Computed values

According to r2SCAN+SOC, electrons in Bi2ScAlO6 (P2_1/c) has a max. power factor/τ (T = 300 K) of 16 ×10¹⁰ W/(m K² s), a max. power factor/τ (T = 600 K) of 34 ×10¹⁰ W/(m K² s) and a max. power factor/τ (T = 900 K) of 43 ×10¹⁰ W/(m K² s).
At the DFT-r2SCAN level, kilchoanite (Ca3Si2O7) shows an RMS atomic displacement (Ca, a axis, 298 K) of 0.087 Å, a root mean square displacement (RMSD) of Ca along the crystallographic b axis at 298 K of 0.082 Å, an rms vibrational amplitude of calcium in the c direction at 298 K of 0.085 Å, an RMS atomic displacement (Si, a axis, 298 K) of 0.072 Å, a root mean square displacement (RMSD) of Si along the crystallographic b axis at 298 K of 0.065 Å and an rms vibrational amplitude of silicon in the c direction at 298 K of 0.072 Å.
According to r2SCAN+rVV10, orthorhombic CuGeO3 (Pmma) has a root-mean-square displacement of Cu along one axis at 298 K of 0.094 Å, a root-mean-square displacement of Ge along one axis at 298 K of 0.078 Å and a root-mean-square displacement of O along one axis at 298 K of 0.102 Å.
At the r2SCAN+SOC level, holes in Ca4Sb2Te (I-42d) shows a Seebeck coefficient α for a doping density of 1e+18/cm³ at 300 K of 364 uV/K, a Seebeck coefficient α for a doping density of 1e+19/cm³ at 300 K of 189 uV/K, a Seebeck coefficient α for a doping density of 1e+20/cm³ at 300 K of 81 uV/K and a Seebeck coefficient α for a doping density of 1e+21/cm³ at 300 K of 21 uV/K.
According to DFT-r2SCAN, θ-CuAl2 (I4/mcm) (at 300 K) (remark: metallic, and in good metals electrons carry most of the heat; the lattice part leaves out scattering by electrons, so may be too high) has a carrier thermal conductivity at 300 K according to the Wiedemann–Franz law of 130 W m⁻¹ K⁻¹, a lattice contribution to the thermal conductivity parallel to a of 5.4 W m⁻¹ K⁻¹, a phonon thermal conductivity along b of 5.4 W m⁻¹ K⁻¹ and a c-axis phonon thermal conductivity kph of 6.6 W m⁻¹ K⁻¹.
According to r2SCAN+U and HSE06, Ba2Mn(BO3)2 (C2/m) has an electronic part of the relative permittivity (εel) of 3.30, a phonon contribution to the static permittivity of 9.18, a refractive index of 1.82, a Δn of 0.108, a normal-incidence reflectivity from ε∞ of 0.084 and an electronic polarisability of 14.8 Å³ per formula unit.
As measured, AgCd2GaS4 (Pmn21) has a volume of 23.30 Å³/atom (293 K, diffraction). At the DFT-r2SCAN level, AgCd2GaS4 (I-42m) shows an average volume per atom of 23 A^3/atom.
According to DFT-r2SCAN, Ag2ZrTeO6 (R-3) (for T = 300 K) has an ω at 50% κph accumulation of 87 cm-1 and an ω at 90% κph accumulation of 210 cm-1.
At the DFT-r2SCAN level, nabimusaite (KCa12Si4O18(SO4)2F) (remark: without LO-TO splitting) shows a highest optical phonon frequency at Γ of 1141 cm-1.
At the DFT-r2SCAN level, the Bi 4f core level of anti-ThCr2Si2-type Gd2BiO2 (reference: bismuth, in space group 166) shows a binding energy EB (EF = 0) of 155.96 eV, a core-electron binding energy shift (ΔCEBE) of -1.04 eV, an initial-state component of the XPS chemical shift of -0.68 eV and a screening correction to the initial-state core-level shift of -0.36 eV.
At the DFT-r2SCAN level, ZnP3 (Pmmn) (remark: without LO-TO splitting) shows a highest optical phonon frequency at Γ of 460 cm-1.
According to DFT-r2SCAN, Zn2InSbO6 (R3) has a shortest Sb–O bond length of 1.98 Å, a shortest Zn–O bond length of 1.98 Å and a shortest In–O bond length of 2.12 Å.